DFT results

According to GGA-PBE, Fe3Ni4Hg [Pmmm] has a computed band gap E_g of 0.00 eV.

According to GGA-PBEsol, TiNbCo6 [P-6m2] (+2.25% shear strain between [0001] and [1-100]) has a computed band gap E_g of 0.00 eV.

When AlF3 (R-3c) at ambient pressure is measured, the band gap is 11.0 eV (approximate value). According to WC, α-AlF3 [R-3c] (at 6 GPa) has a computed band gap E_g of 8.09 eV.

At the PW91 level, trigonal InScYN₃ [P3m1, No. 156] shows a computed band gap E_g of 1.21 eV.

At the WC level, orthorhombic TaPb₂ScO₆ [Amm2, No. 38] (+0.5% uniaxial strain along [001]) shows a computed band gap E_g of 2.62 eV.

Experiment gives unstrained InMo3Se3 (P63/m) a band gap of 0 eV (a metal, no gap). At the LAK level, hexagonal InMo₃Se₃ [P6₃/m, No. 176] (+3% uniaxial strain along [11-20], other dimensions held) shows a computed band gap E_g of 0.00 eV.

According to GGA-PBEsol, tetragonal Hf₂LaNaO₆ [I4̄2m, No. 121] has a computed band gap E_g of 4.02 eV.

According to rev-vdW-DF2, monoclinic AgW₃ [P2/m, No. 10] (at 2.5 GPa) has a computed band gap E_g of 0.00 eV.

At the r2SCAN+rVV10 level, trigonal InAgAsCl [P3m1, No. 156] (+1% biaxial strain in the (0001) plane) shows a computed band gap E_g of 0.72 eV.

According to PBE0@PBE, γ-PbCsBr₃ has a computed band gap E_g of 4.45 eV.

According to RPBE, rhombohedral Sn₃ZrS₈ [R3̄m, No. 166] has a computed band gap E_g of 0.66 eV.

According to GGA-PBEsol, trigonal TiHgCO [P3m1, No. 156] (on the lattice of HgZrCO) has a computed band gap E_g of 0.71 eV.

According to HSE06@PBE, tetragonal PbZnO₂ [P4mm, No. 99] (-0.8% uniaxial strain along [110]) has a computed band gap E_g of 2.83 eV.

At the HSEsol level, trigonal ordered HgSe₀.₂₅Te₀.₇₅ [P3m1, No. 156] (on the lattice of Cd4SeTe3) shows a computed band gap E_g of 0.00 eV.

According to GFN1-xTB (tight binding), orthorhombic ordered W₀.₂₅Mo₀.₇₅S₂ [Imm2, No. 44] has a computed band gap E_g of 1.51 eV.

When Co2Ge (P63/mmc) is measured, the band gap is 0 eV (hexagonal, metallic, no gap). At the GGA-PBE level, hexagonal Co₂Ge [P6₃/mmc, No. 194] shows a computed band gap E_g of 0.00 eV.

According to HSE06@PBE, rhombohedral Ta₂LiRbO₆ [R32, No. 155] has a computed band gap E_g of 4.15 eV.

As measured, Zn2MgO3 (alloy, P63mc) has a band gap of 3.99 eV (film, optical transmission). At the GGA-PBEsol level, monoclinic Zn₂MgO₃ [Cm, No. 8] shows a computed band gap E_g of 1.26 eV.

At the PBE0@PBE level, trigonal ordered SnS₀.₅Se₁.₅ [P3̄m1, No. 164] (-3% biaxial strain in the (0001) plane) shows a computed band gap E_g of 1.56 eV.

As measured, InTe (P63/mmc) has a band gap of 1.8 eV (film, 2 layers, scanning tunnelling spectroscopy). According to GW (G0W0@PBEsol), hexagonal InTe [P6₃/mmc, No. 194] (remark: doubtful: the step to a band edge, which was taken from another method's bands, may not hold here) has a computed band gap E_g of 0.61 eV.

According to GFN1-xTB (tight binding), monoclinic ordered MoS₀.₂₅Se₁.₇₅ [Cm, No. 8] (at 1 GPa) has a computed band gap E_g of 0.99 eV.

In the lab, Ga2O3 (R-3c) shows a band gap of 5.1 eV (α, corundum). At the HSE06@PBE level, α-Ga₂O₃ [R3̄c, No. 167] shows a computed band gap E_g of 3.97 eV.

At the optB88-vdW level, tetragonal Pb₂ScSbO₆ [P4/mmm, No. 123] (-1% uniaxial strain along [110]) shows a computed band gap E_g of 2.20 eV.

According to r²SCAN, tetragonal Ti₂ZrN₂O [I4mm, No. 107] (+1% biaxial strain in the (100) plane) has a computed band gap E_g of 0.00 eV.